Calculations on wurtzite magnesium selenide with DFT (PBEsol) yield a density of 3.279 g/cm³, a mean distance to the nearest neighbour of 2.569 Å, a lattice constant a of 4.220 Å, a lattice constant c of 6.783 Å and a mean distance from the Mg site to its 4 nearest neighbours of 2.571 Å. In the lab, it shows a = 4.145, c = 6.723 Å (hexagonal). In the lab, MgSe (cubic) shows a density of 4.2 g/cm³. Calculations on cubic calcium fluoride (CaF2) (space group Fm-3m) (-3% (001) biaxial strain) with DFT (PBEsol) yield a density of 3.389 g/cm³, a mean distance to the nearest neighbour of 2.317 Å, a shortest distance from F to its first shell of neighbours of 2.317 Å, a longest distance from F to its first shell of neighbours of 2.317 Å and a strain normal to the (001) plane of 1.849 %. When unstrained CaF2 (cubic, Fm-3m) is measured, the density is 3.18 g/cm³ (293 K). Calculations on cubic Pb3SnTe4 (space group Pm-3m) with DFT (PBEsol) yield a density of 7.938 g/cm³, a mean distance to the nearest neighbour of 3.198 Å, a lattice constant a of 6.396 Å, a mean distance from Pb to its 6 nearest neighbours of 3.198 Å and a mean distance from Sn to its 6 nearest neighbours of 3.198 Å. With DFT (PBEsol), we obtain for cubic LuPt4Sb4Y3 (space group P-43m) a density of 10.29 g/cm³, a mean distance to the nearest neighbour of 2.809 Å, a lattice constant a of 6.510 Å, a mean distance from Y to its 4 nearest neighbours of 2.828 Å and a mean distance from Lu to its 4 nearest neighbours of 2.790 Å. With DFT (PBEsol), we obtain for NaCl-type strontium selenide (+1.5% (001) biaxial strain) a density of 4.516 g/cm³, a mean distance to the nearest neighbour of 3.089 Å, a shortest distance from Sr to its first shell of neighbours of 3.089 Å, a longest distance from Sr to its first shell of neighbours of 3.149 Å and a strain normal to the (001) plane of -0.407 %. In the lab, unstrained SrSe (Fm-3m) shows a density of 4.54 g/cm³. Calculations on fluorite-type lutetium dihydride (space group Fm-3m) with DFT (PBEsol) yield a density of 9.615 g/cm³, a mean distance to the nearest neighbour of 2.149 Å, a lattice constant a of 4.963 Å and a mean distance from the Lu site to its 8 nearest neighbours of 2.149 Å. In experiments on it, the density is 9.22 g/cm³ (fluorite) and a = 5.033 Å (fluorite type). With DFT (PBEsol), we obtain for trigonal Be2Cu3Zn (space group P-3m1) a density of 7.194 g/cm³, a mean distance to the nearest neighbour of 2.340 Å, a lattice constant a of 3.881 Å, a lattice constant c of 4.848 Å, a mean distance from Be to its 8 nearest neighbours of 2.373 Å and a mean distance from Zn to its 8 nearest neighbours of 2.449 Å. Calculations on antifluorite Rb2S (space group Fm-3m) (+2.4% biaxial strain in the (110) plane) with DFT (PBEsol) yield a density of 2.916 g/cm³, a mean distance to the nearest neighbour of 3.317 Å, a shortest distance from Rb to its first shell of neighbours of 3.317 Å, a longest distance from Rb to its first shell of neighbours of 3.383 Å and a strain normal to the (110) plane of -2.115 %. When unstrained Rb2S (Fm-3m) is measured, the density is 2.91 g/cm³ (293 K). Calculations on β-HgS (space group F-43m) with DFT (PBEsol) yield a density of 7.582 g/cm³, a mean distance to the nearest neighbour of 2.548 Å, a lattice constant a of 5.885 Å and a mean distance from the Hg site to its 4 nearest neighbours of 2.548 Å. As measured, HgS (F-43m) has a density of 7.7 g/cm³ (metacinnabar (α', cubic)) and a = 5.86 Å (zinc blende). With DFT (PBEsol), we obtain for cubic TaV (space group Pm-3m) a density of 12.54 g/cm³, a mean distance to the nearest neighbour of 2.712 Å, a mean distance from V to its 8 nearest neighbours of 2.712 Å and a mean distance from Ta to its 8 nearest neighbours of 2.712 Å. With DFT (PBEsol), we obtain for antiperovskite Sr3NSb (space group Pm-3m) a density of 4.867 g/cm³, a mean distance to the nearest neighbour of 2.784 Å, a lattice constant a of 5.143 Å and a mean distance from the Sb site to its 12 nearest neighbours of 3.636 Å. As measured, Sr3NSb (Pm-3m) has a = 5.173 Å (Guinier powder XRD). Calculations on hexagonal AsNaSn (space group P63mc) with DFT (PBEsol) yield a density of 4.444 g/cm³, a mean distance to the nearest neighbour of 2.807 Å, a lattice constant a of 4.003 Å, a lattice constant c of 11.66 Å and a mean distance from the As site to its 3 nearest neighbours of 2.692 Å. In the lab, AsNaSn (P63mc) shows a = 4.015, c = 11.766 Å (single crystal, 300 K, single-crystal X-ray diffraction).